DFT results

When Ba3Lu4O9 (R3) is calculated with HSE06, the calculated smallest direct band-gap energy Eg,dir is 5.00 eV and the calculated Eg^SOC is 4.96 eV. Experimentally, it has a band gap of 5.64 eV (powder, diffuse reflectance).
When Tl3AsSe4 (Pnma) is calculated with HSE06, the calculated smallest direct band-gap energy Eg,dir is 1.39 eV and the calculated Eg^SOC is 1.25 eV.
We ran HSE06 on Mg2SiSe4 (Pnma) and found that its calculated smallest direct band-gap energy Eg,dir is 3.07 eV.
We ran HSE06 on LaAg(CO3)2 (Pmc21) and found that its calculated smallest direct band-gap energy Eg,dir is 4.85 eV.
When La2SnS5 (Pbam) is calculated with r²SCAN+rVV10, the calculated smallest direct band-gap energy Eg,dir is 0.30 eV and the calculated Eg^SOC is 0.18 eV.
We ran HSE06 on ordered CuGa0.5Al0.5SeS (C2) and found that its calculated smallest direct band-gap energy Eg,dir is 2.18 eV and its calculated Eg^SOC is 2.15 eV.
When SrSiF6 (R-3) is calculated with HSEsol, the calculated smallest direct band-gap energy Eg,dir is 9.63 eV, the volumetric mass density is 3.01 g cm⁻³ and the decomposition energy ΔEd (compound minus competing phases) is 7 meV atom⁻¹.
We ran HSE06 on Bi14CrO24 (P1) and found that its calculated smallest direct band-gap energy Eg,dir is 3.05 eV.